r2SCAN+U gives MnFeGa2Rh4O12 [P1] a calculated Eg^dir of 0.72 eV.
HSE predicts that Hf2MoO5 [P-1] has a calculated Eg^dir of 2.60 eV.
r2SCAN+rVV10 gives AgCuSF6 [P1] a calculated Eg^dir of 0.42 eV.
r²SCAN predicts that BaPdSc2O6 [C2/m] has a calculated Eg^dir of 2.33 eV.
HSE predicts that Ba2Sr2MnFeTaWO12 [R3] has a calculated Eg^dir of 2.17 eV.
B3LYP gives PtWO4 [P2_1/m] (spin-unpolarized) a calculated Eg^dir of 1.94 eV and a crystal density of 4.68 g/cm³.
HSE predicts that ordered Mg0.75Zn0.25O [I4/mmm] has a calculated Eg^dir of 5.47 eV.
r2SCAN+rVV10 predicts that AlSbSiO6 [Pna21] has a calculated Eg^dir of 3.09 eV.
HSE gives Rb2CuS2 [Immm] a calculated Eg^dir of 1.56 eV.
HSE predicts that LiAgSn2F10·2H2O [P1] has a calculated Eg^dir of 4.20 eV and a calculated SOC-corrected band gap of 4.13 eV.
r2SCAN+U predicts that V3Si2O8 [C2] has a calculated Eg^dir of 0.80 eV.
HSE predicts that Al2WO6 [Pbcn] has a calculated Eg^dir of 4.06 eV and a calculated SOC-corrected band gap of 3.97 eV.
HSE gives LiVF3 [P6_322] a calculated Eg^dir of 4.81 eV.
HSE predicts that MnAl3PS4 [P3m1] has a calculated Eg^dir of 0.08 eV.
r2SCAN+rVV10 gives BiTi2O6 [C2/c] a calculated Eg^dir of 2.55 eV.
HSE predicts that RbNaMn2P2 [P4/nmm] has a calculated Eg^dir of 1.89 eV.
r2SCAN+U gives Cu3WO6 [Pa-3] a calculated Eg^dir of 1.19 eV.
r2SCAN+U predicts that Y2W2O7 [C2] has a calculated Eg^dir of 1.21 eV.
HSE gives C16H8N4Se [P2_1] a calculated Eg^dir of 0.82 eV.
HSE predicts that Mg2Sb2O7 [Fd-3m] has a calculated Eg^dir of 3.19 eV.
r²SCAN gives AlMoO3 [R-3] a calculated Eg^dir of 1.66 eV.
HSE predicts that MgSc2S4 [Cmcm] has a calculated Eg^dir of 2.23 eV. In experiments on MgSc2S4 (Fd-3m), the band gap is 3.0 eV (powder, 300 K, optical).
r²SCAN predicts that TlGeSe3 [P3_1] has a calculated Eg^dir of 1.81 eV.
r²SCAN gives Au2RuO5 [Pnnm] a calculated Eg^dir of 0.25 eV.
HSE gives CaMnGeO5 [C2/c] a calculated Eg^dir of 3.22 eV.
HSE gives Cs2BaI4 [C2] a calculated Eg^dir of 4.66 eV.
r2SCAN+rVV10 predicts that BiAuO(SO4) [P-1] has a calculated Eg^dir of 2.91 eV.
r²SCAN predicts that ScRh3O6 [Pc] has a calculated Eg^dir of 1.12 eV.
HSE gives Tl3In2O5(OH)5 [Pmn21] a calculated Eg^dir of 1.93 eV and a calculated SOC-corrected band gap of 1.91 eV.
HSE gives CdAlSiAs3 [C222_1] a calculated Eg^dir of 1.82 eV, a crystal density of 4.61 g/cm³ and a formation energy ΔEcp relative to the most competing phases of 17 meV per atom.
HSE gives BiNbO4 [C222_1] a calculated Eg^dir of 4.86 eV and a calculated SOC-corrected band gap of 4.01 eV. Measurements on BiNbO4 (P-1) find a band gap of 3.36 eV (powder, diffuse reflectance). Measurements on BiNbO4 (phase not stated) find a band gap of 3.5 eV.
r2SCANh predicts that Y2O2(O2) [C2/m] has a calculated Eg^dir of 5.60 eV, a calculated SOC-corrected band gap of 5.40 eV, a crystal density of 5.23 g/cm³ and a formation energy ΔEcp relative to the most competing phases of 7 meV per atom.